DFT results

compound, space group, system, method, remark, result, observed
ordered Mg0.4Zn0.6Te, Cm, "Ag dopant on a Zn site (AgZn) (site 3 of 3), 1 out of 9", DFT (PBEsol), -, a-axis lattice constant 7.586 angstrom; unit-cell parameter b 4.379 angstrom; length of lattice vector c 18.29 angstrom; average of the 4 shortest interatomic distances from the doping site 2.729 angstrom; relative variation of the volume per atom 0.440 %, -
ordered KTa0.5Nb0.5O3, Fm-3m, "neutral K vacancy defect (VK), cell size N_atoms = 40", DFT (r2SCAN), doubtful, total spin moment per cell 0.288 Bohr magnetons; largest on-site spin moment 0.014 Bohr magnetons, -
Ta2O5 (tantalum(V) oxide), Pmmn, "N dopant on an O site (NO) (site 3 of 3), 5% N-doped", DFT (PBEsol), -, a-axis lattice constant 3.839 angstrom; unit-cell parameter b 13.09 angstrom; length of lattice vector c 3.872 angstrom; average of the 2 shortest interatomic distances from the doping site 1.937 angstrom; relative variation of the volume per atom 0.544 %, -
Hf2Pd(110), I4/mmm, slab thickness = 11.5 Å, DFT (PBE), -, vacuum work function 3.87 eV, -
WReO6, P4/mmm, "neutral W vacancy, 32-atom cell", DFT (PBEsol), -, mean outward displacement of first-shell atoms from the defect site 0.063 angstrom; maximum displacement of a host atom from its unrelaxed position 0.095 angstrom, -
YAgIn(110), I4mm, slab thickness = 9.9 Å, DFT (PBE), -, γ_surf 0.67 J/m2, -
ordered Ga0.5Al0.5As0.5Sb0.5, Pmm2, "Fe dopant on a Ga site (FeGa), 25% Fe-doped", DFT (PBE), "doubtful: the moment doesn't fit the electron count, so bands are partly filled on this k-mesh", total spin moment per cell 3.521 Bohr magnetons; largest on-site spin moment 2.965 Bohr magnetons, -
MgCd, Pmma, "Hg substituting for Cd, 1 in 16", TPSS, doubtful, D(E) averaged from about 0.4 eV below to about 0.4 eV above E_F 0.287 states/eV per atom, -
CdZn2In2O6, R3m, "neutral antisite In on the Cd sublattice (InCd), cell size N_atoms = 44", DFT (PBE), -, calculated largest eigenvalue gap in the neighborhood of the Fermi level 0.482 eV; calculated ε(lowest unoccupied) − ε(highest occupied) 0.000 eV, -
Ga2NAs(11-20), P3m1, slab thickness = 7.2 Å, DFT (PBEsol), -, average nearest-neighbour interatomic distance 2.077 angstrom; slab thickness between the outermost nuclei 6.727 angstrom; smallest interatomic separation 1.833 angstrom, -
Ti2TaWN2, P4mm, "neutral N vacancy defect (VN) (next to 4 Ta, 1 Ti and 1 W), cell size N_atoms = 24", DFT (PBEsol), -, mean outward displacement of first-shell atoms from the defect site -0.089 angstrom; maximum displacement of a host atom from its unrelaxed position 0.412 angstrom, -
NaYbS2, R-3m, -, HSEsol, 4f levels left out, calculated lowest direct bandgap 4.246 eV, -
Fe6PtPd, P4/mmm, "Pb substituting for Pt, 1 in 4", PET-OMat-S (machine-learned potential), -, substitution energy E_sub 2.25 eV, -
beta-gallium(II) selenide, -, "atomically thin sheet, 3-layer", PBEsol+D3(BJ), -, VBM depth below vacuum 5.25 eV, GaSe (P-6m2): ionisation energy 5.4 eV (ultraviolet photoemission in ultrahigh vacuum)
theta-Al2Cu, -, "neutral Al vacancy defect (VAl), 24-atom supercell, Al-rich conditions", DFT (PBE), -, defect formation enthalpy ΔH_f 1.32 eV, -
ordered Cd0.2Hg0.8S(11-20), R3m, slab thickness = 8.3 Å, MACE-MPA-0 (machine-learned potential), -, γ_surf 0.18 J/m2, -